DFT results

ZrVCN (P4/mmm) was studied in PBE (remark: doubtful), where its formation energy from the elements equals -1.0 eV atom⁻¹.
Mn2PBr (P3m1) was studied in PBE (remark: not the ground state), where its magnetic moment per atom equals 1.8 Bohr magnetons per atom.
Ge2Si (C2/m) was studied in PET-MAD-S 1.6 (machine-learned potential), where its frequency of the lowest Γ-point optical mode (negative values denote imaginary frequencies) equals 91.19 cm^-1.
CuMnSeTe (Cm) was studied in PBEsol, where its average Cu-site bond length (6 nearest neighbors) equals 2.652 Å.
Ga4PAs2Sb (Amm2) (-2% axial strain in the [010] direction) was studied in PET-MAD-S 1.6 (machine-learned potential), where its volume equals 23 Å³/atom.
Within r2SCAN, anhydrite (CaSO4) (Cmcm) (-2.4% biaxial strain in the (001) plane) is found to have a volume of 12 Å³/atom. When unstrained CaSO4 (Cmcm) is measured, the volume is 12.73 Å³/atom (diffraction).
Within PET-OMat-S (machine-learned potential), the Ca-Pt compound CaPt2 (Fd-3m) (constrained to the CaAl2 lattice) is found to have an aggregate compressional wave velocity V_P of 3.251 km/s, a transverse wave speed c_T in a polycrystalline solid of 1.730 km/s and an elastic Debye temperature θ_D of 207.1 K.
WP (P-6m2) was studied in PET-OMat-S (machine-learned potential), where its bulk elastic modulus equals 231 GPa.
the Pt-Pb compound PtPb4 (P4/nbm) (under biaxial strain of -0.75% in the (100) plane) was studied in SCAN, where its electronic DOS in a window of about ±0.2 eV centered on the Fermi energy equals 0.448 states/eV per atom.
Within r2SCAN, an ultrathin sheet of magnesium tin sulfide (MgSnS2) (uniaxial strain of +2% parallel to the shortest primitive vector) (remark: doubtful) is found to have an orientationally averaged effective hole mass (harmonic average) of 1.499 mₑ.
Li3Al3N2F6 (P-4m2) (at a pressure of 8 GPa) was studied in PBE, where its lattice parameter a equals 3.870 Å, its cell length c equals 8.174 Å, its density equals 3.307 g cm⁻³, its average nearest-neighbor distance ⟨d_NN⟩ equals 1.885 Å and its average Li-site bond length (4 nearest neighbors) equals 1.948 Å.
Sb4Se3Te3 (P-1) (under biaxial strain of -1% in the (001) plane) was studied in PET-OMat-S+D3(BJ) (machine-learned potential), where its strain-induced change in total energy equals 0.995 meV per atom and its average in-plane normal stress (+ tensile, − compressive) equals -0.548 GPa.
Within SevenNet-0 (machine-learned potential), antiperovskite Mn3PdN (Pm-3m) (remark: not the ground state) is found to have a bulk elastic modulus of 87 GPa.
hafnium titanium oxide (HfTi3O8) (Cm) (under +6.75% shear between [100] and [010]) was studied in PBEsol, where its average nearest-neighbor distance ⟨d_NN⟩ equals 1.870 Å, its smallest first-neighbour distance of titanium equals 1.737 Å and its longest center-to-vertex distance in the Ti coordination polyhedron equals 2.133 Å.
Within r2SCAN, niningerite (magnesium sulphide) is found to have a calculated band-gap energy of 3.4 eV.
Within PBEsol, Ta3C2Si (P63/mmc) is found to have a density of 13.04 g cm⁻³, an average nearest-neighbor distance ⟨d_NN⟩ of 2.267 Å, a lattice parameter a of 3.124 Å, a cell length c of 17.92 Å and a d_avg (Ta site to first-shell neighbours) of 2.200 Å.